Zr4WN4 (space group I4/m)
functional: r2SCAN
ρ_calc: 8.82 g/cm3
signed distance to the hull of all other phases (positive above): 206 meV atom⁻¹
atomization energy per atom: 7.07 eV/atom
D(EF): 0.18 per eV per atom

Hf₂CAs (space group #194)
functional: r2SCAN
ρ_calc: 11.64 g/cm3
signed distance to the hull of all other phases (positive above): 20 meV atom⁻¹
atomization energy per atom: 6.90 eV/atom
D(EF): 0.46 per eV per atom

Sr₂SbH (space group #129), start: r²SCAN
functional: G0W0@r2SCAN
smallest vertical quasi-particle gap at the G₀W₀ level with an r²SCAN reference: 2.21 eV
minimum direct gap minus fundamental gap from G0W0 on top of r2SCAN: 0.30 eV

Cu₄CdZnSn₂S₈ (space group #111)
functional: HSE06
calculated energy band gap: 1.14 eV

rhodochrosite (MnCO₃) (space group #167), temperature: 300
functional: Boltzmann equation in the hybrid HSE06
remark: without scattering by spins
average lattice thermal conductivity at 300 K from the Boltzmann transport equation (HSE06): 5.63 W m-1 K-1
HSE06 Boltzmann-transport lattice thermal conductivity κl along the poorest-conducting direction at 300 K: 5.51 W m-1 K-1
max-to-min anisotropy ratio of the phonon thermal conductivity at 300 K from HSE06 BTE calculations: 1.03
expt.: thermal conductivity = 3.85 W/(m K) (polycrystal, 97% dense, 304 K, measured on a machined disk)

Sc3C (space group C2/m)
functional: r2SCAN
rms Fermi velocity: 1.90 10⁵ m/s

Y₂TiN₃ (space group #139)
functional: r2SCAN
net magnetic moment μ: 0.00 Bohr magnetons per atom

Ca3ZnO4 (space group R-3c)
functional: Boltzmann equation in r2SCAN
coherence fraction κC/(κP + κC) at 300 K from r2SCAN BTE calculations: 41.31 %
κL anisotropy (max/min) at 300 K from the r²SCAN phonon BTE: 1.33
r2SCAN phonon thermal conductivity κph in the direction of poorest heat conduction at 300 K: 1.76 W m-1 K-1
average phonon linewidth-to-frequency ratio at 300 K from the Boltzmann transport equation with r2SCAN: 6.47 %
direction-averaged lattice contribution to the thermal conductivity at 300 K from Boltzmann transport theory at the r2SCAN level: 1.96 W m-1 K-1

Cd4Al6O12Te (space group I-43m)
functional: r2SCAN
ρ_calc: 4.27 g/cm3
signed distance to the hull of all other phases (positive above): -15 meV atom⁻¹
atomization energy per atom: 5.25 eV/atom

ScInTe₃ (space group #12)
functional: r2SCAN
volume per atom: 33.7 Å³/atom

Mg₂CdZnO₄ (space group #121)
functional: r2SCAN
a-axis lattice thermal conductivity at 300 K (r2SCAN, phonon BTE): 25.48 W m-1 K-1
lattice thermal cond. κ_latt ∥ b (T = 300 K, r2SCAN, Boltzmann eq.): 25.48 W m-1 K-1
κL along c at 300 K (r2SCAN-BTE): 14.43 W m-1 K-1
phonon mean free path at 50% cumulative lattice thermal conductivity at 300 K (BTE, r2SCAN): 71.3 nm
average LTC at 300 K excluding isotope scattering, from r2SCAN Boltzmann transport calculations: 23.01 W m-1 K-1
Γ_4ph/Γ_total of heat-carrying phonons at 300 K (r2SCAN, BTE): 6.6 %

Ti4SiC2 (space group P63/mmc), spin-orbit: if heavy
functional: r2SCAN
phonon-limited resistivity at 300 K along the most conductive direction (r2SCAN, with any spin-orbit correction): 27.94 micro-ohm cm
resistivity along the most resistive direction divided by that along the least resistive (r²SCAN, any spin-orbit correction included): 3.75
electrical resistivity due to phonon scattering at 77 K in the Ziman approximation, using r2SCAN with any correction for spin-orbit interaction: 3.64 micro-ohm cm
phonon-limited TCR at 300 K (r2SCAN, including any SOC correction): 0.418 % per K
r2SCAN Drude scattering time τ of electrons at 300 K, including any SOC correction: 12.0 fs
plasma energy ħω_p calculated with r2SCAN, including any SOC shift: 3.33 eV

NiAs-type MnSb (space group P63/mmc)
functional: r2SCAN
volume per atom: 21.6 Å³/atom
expt.: volume = 21.57 Å³/atom (diffraction)

BaCd (space group #221), spin-orbit: if heavy
functional: r2SCAN
phonon-limited electrical resistivity at 300 K in the lowest-resistivity direction: 26.56 micro-ohm cm
electrical resistivity anisotropy ratio (max/min): 1.00
electrical resistivity due to phonon scattering at 77 K in the Ziman approximation, using r2SCAN with any correction for spin-orbit interaction: 6.20 micro-ohm cm
phonon-limited TCR at 300 K (r2SCAN, including any SOC correction): 0.338 % per K
r2SCAN Drude scattering time τ of electrons at 300 K, including any SOC correction: 8.7 fs
plasma energy ħω_p calculated with r2SCAN, including any SOC shift: 4.60 eV

pyrochlore Y₂Pt₂O₇
functional: HSE06
volume per atom: 11.8 Å³/atom

Zn₄V₂O₉ (space group #4)
functional: r2SCAN
volume per atom: 12.0 Å³/atom
expt.: volume = 12.17 Å³/atom (diffraction)